{"formula": "spinel zinc gallate", "sg": "Fd-3m", "xc": "r2SCANh", "calculated direct gap Eg^dir [eV]": 4.41}
{"formula": "hexagonal beryllium", "sg": "P6_3/mmc", "xc": "BEEF-vdW", "modulus of elasticity in shear (isotropic) [GPa]": 157, "polycrystalline Young's modulus E [GPa]": 332, "Poisson's ratio of a randomly oriented polycrystal": 0.0573, "single-crystal elastic constant C11 [GPa]": 305, "single-crystal elastic constant C12 [GPa]": 32.0, "single-crystal elastic constant C13 [GPa]": 11.9, "expt.": "shear modulus 145 GPa (polycrystal, high-purity block, ultrasonic), Young's modulus 300 GPa (hcp, 293 K), Poisson's ratio 0.05 (hexagonal), C11 293.6 GPa (single crystal, 300 K), C12 26.7 GPa (single crystal, 298 K, adiabatic), C13 14 GPa (single crystal, 300 K)"}